Computed values

COTi2 (#166), (11-20) facet, 4.5 Å thick / RPBE (remark: doubtful: it includes the strain energy of another functional's geometry) / surface energy γ 2.60 J/m²
Sb4Se3Te3 (P-1), (110) surface, 7.0 Å film / PET-OMAD-S (machine-learned potential) / surface energy γ 0.22 J/m²
HfZrTiN3 (P3m1), neutral N vacancy (next to 3 Ti and 3 Zr), 24-atom cell, from the pure elements / PET-OMat-S (machine-learned potential) / formation energy 3.01 eV
chalcopyrite LiInTe2 (I-42d) / MACE-MPA-0+D3(BJ) (machine-learned potential) / atomic volume 31.6 Å3/atom
ordered Ba0.5Sr0.5F2 (#129) / PET-MAD-S 1.6 (machine-learned potential) / atomic volume 17.9 Å3/atom
InGa2Al3Sb6 (P3m1), Hg substituting for Ga (site 2 of 2), 1 in 6 / GGA-PBE / calculated HOMO-LUMO energy gap ΔE_HL 0.000 eV
ordered PbS0.5Se0.5 (#129), (100) facet, 8.6 Å thick / GGA-PBEsol / EA 3.54 eV
alpha2-GaTi3, aluminum replacing gallium, substitution level 1/6 / WC (remark: doubtful: it includes the strain energy of another functional's geometry) / ΔE_sub 0.25 eV
body-centered cubic Mo, (110) facet, 4.4 Å thick / r2SCAN meta-GGA / calculated VBM–CBM gap 0.00 eV [expt.: bulk Mo (Im-3m): band gap 0 eV (a metal, no gap)]
ordered Sn0.75Ge0.25O2 (#71) / PBE0 / calculated maximum bandgap in the neighbourhood of the Fermi energy 3.512 eV / calculated HOMO-LUMO energy gap ΔE_HL 3.512 eV
C40 NbSi2, (0001) facet, 6.6 Å thick / GGA-PBE (remark: doubtful: it includes the strain energy of another functional's geometry) / surface energy γ 2.23 J/m²
ordered Ba0.5Sr0.5Au2O4 (#82) / MACE-MPA-0 (machine-learned potential) / bulk modulus K 83 GPa
Ga2AlP3 (P3m1), neutral P-on-Al antisite (site 2 of 2), 36-atom cell, from the pure elements / GGA-PBEsol / formation energy 2.83 eV
scandium aluminum nitride (Sc2AlN3) (#139), neutral missing scandium atom, vs. pure elements, 30 atoms/cell / SevenNet-0 (machine-learned potential) / formation energy 7.69 eV
ordered GeTe0.25Se0.75 (#160) / MACE-MPA-0 (machine-learned potential) / elastic modulus C44 17.50 GPa / Γ-point frequency of the computational cell's topmost phonon branch 156.1 cm-1 / energy of mixing ΔE_mix (reference states: GeTe and GeSe, both in space group R3m) 12.46 meV/atom / ν_VRH 0.311 / polycrystalline longitudinal elastic wave velocity v_l 3.155 km s⁻¹ / transverse elastic wave velocity in the polycrystal 1.654 km s⁻¹
tin silicide (SnSi5) (#156), arsenic replacing silicon (site 2 of 5), substitution level 1/20 / GGA-PBE / lattice constant a 4.023 Å / lattice parameter c 9.813 Å / avg. dopant–NN distance (4 neighbors) 2.570 Å / atomic volume change ΔΩ/Ω_0 0.740 %
CoSn2 intermetallic (#140), (101) facet, 4.1 Å thick / GGA-PBE / workfunction 4.36 eV
Rh2Co7Ag3 intermetallic (#156), aluminum replacing cobalt (site 7 of 7), 14.3% Al-doped / BLYP / DOS within ~0.4 eV of E_F 0.947 states/eV per atom / spin polarisation of the electronic states near the Fermi level -50.75 % / net spin magnetic moment per cell 10.99 μB / largest on-site spin moment 1.780 μB
sodium cobalt iron fluoride (Na2CoFeF6) (#12) / GGA-PBE / lattice constant a 10.37 Å / b-axis lattice constant 3.091 Å / lattice parameter c 7.547 Å / calculated density 3.772 g/cm^3 / nearest-neighbor distance averaged over all atoms 2.118 Å / angle β between the conventional lattice vectors a and c 90.42 °
PdAu intermetallic (#166), neutral oxygen interstitial, periodic cell with 32 atoms / PBE+rVV10L / DOS within ~0.4 eV of E_F 0.657 states/eV per atom
zinc-blende GaN, tin replacing gallium, substitution level 1/16 / WC (remark: doubtful) / ΔE_sub 2.33 eV
ordered Mg0.25Zn0.75Ge0.5Si0.5N2 (#1) / r2SCAN meta-GGA / calculated VBM–CBM gap 3.33 eV
NiAg3 intermetallic (#221), (111) facet, 6.9 Å thick / GGA-PBEsol (remark: doubtful) / DOS within ~0.2 eV of E_F 0.479 states/eV per atom
sodium copper palladium fluoride (Na4CuPdF8) (#2) / HSE06 hybrid DFT / net spin moment 0.07 μB per atom